Computed values

We ran LDA on Pb3TeSe8 [R-3m, No. 166] and found that its volume is 25.9 Å³ per atom.
When Au2O3 [Fdd2] is calculated with PBEsol0, the volume is 12.8 Å³ per atom. As measured, Au2O3 (Fdd2) has a volume of 12.95 Å³/atom (diffraction).
When the lanthanum iridium zinc boride LaIr2Zn2B [P4/mmm, No. 123] is calculated with PBEsol, the elastic constant C33 is 256.9 GPa, the elastic constant C44 is 72.90 GPa, the Drude plasma energy (mean over directions) is 2.753 eV, the Drude plasma energy (in the basal plane) is 2.611 eV, the Drude plasma energy (along c) is 3.016 eV and the resistivity times mean free path, ρλ (mean over directions) is 33.16 10⁻¹⁶ Ω m².
We ran PET-OMAD-S (machine-learned potential) on InAl3Sb2As2 [R3m, No. 160] (with the lattice vectors of InGa3Sb2As2) and found that its lowest optical phonon at the zone centre (negative if imaginary) is 35.46 cm⁻¹.